Within mBJ, FeMgF4 in Cmmm is found to have a largest single-site spin moment (m_max) of 3.794 Bohr magnetons. Within r2SCAN+rVV10, Bi2MnSe2Te2 in R-3m is found to have a largest single-site spin moment (m_max) of 4.321 Bohr magnetons. HfCrCuSe4 in P2/m was studied in PBEsol, where its largest single-site spin moment (m_max) equals 2.822 Bohr magnetons. Within WC, Cr2LaBO6 in R32 is found to have a largest single-site spin moment (m_max) of 2.100 Bohr magnetons. Within LDA, the (101) Mn2CsP2 surface in I4/mmm (3.6 Å film) is found to have a largest single-site spin moment (m_max) of 2.965 Bohr magnetons. VCr2AlO6 in R3 was studied in PBE (remark: not the ground state), where its largest single-site spin moment (m_max) equals 2.437 Bohr magnetons. A 2D slab of TiMnI6 in R3 (1 layer) was studied in LDA, where its largest single-site spin moment (m_max) equals 4.061 Bohr magnetons. Within r2SCAN, Al2FeF9 in P-3m1 is found to have a largest single-site spin moment (m_max) of 4.322 Bohr magnetons. Within PBEsol, the (110) B2 PdMn surface in Pm-3m (8.7 Å film) (remark: not the ground state; doubtful: differences from other cells or methods may come from unequal k-meshes, smearings or other settings) is found to have a largest single-site spin moment (m_max) of 4.001 Bohr magnetons. Within WC, Ni2GeO4 in Fd-3m is found to have a largest single-site spin moment (m_max) of 1.548 Bohr magnetons. Experiment gives Ni2GeO4 (Fd-3m) an ordered moment of 2.2 μB (cubic, for Ni, 4.2 K). NiVSi in F-43m was studied in PBEsol, where its largest single-site spin moment (m_max) equals 0.727 Bohr magnetons. Within r2SCAN+rVV10, CrPS4 in C2/m is found to have a largest single-site spin moment (m_max) of 2.719 Bohr magnetons. When CrPS4 (C2/m) is measured, the ordered moment is 2.8 μB (for Cr, give or take 0.1, at 3 K, by neutron diffraction, on a powder). Within WC, neutral B on the P site in B2NP in R3m (52-atom cell) is found to have a largest single-site spin moment (m_max) of 0.001 Bohr magnetons. Within PBEsol, N substituting for O in ZrTiSrBaO6 in F-43m (16.7% N) (remark: doubtful) is found to have a largest single-site spin moment (m_max) of 0.498 Bohr magnetons. N substituting for O (3-fold site) in Al2Rb2As2O7 in Imm2 (14.3% N) was studied in LDA (remark: doubtful: differences from other cells or methods may come from unequal k-meshes, smearings or other settings), where its largest single-site spin moment (m_max) equals 0.282 Bohr magnetons. Within r2SCAN, Ba2NdNbO6 in C2/m is found to have a largest single-site spin moment (m_max) of 2.680 Bohr magnetons.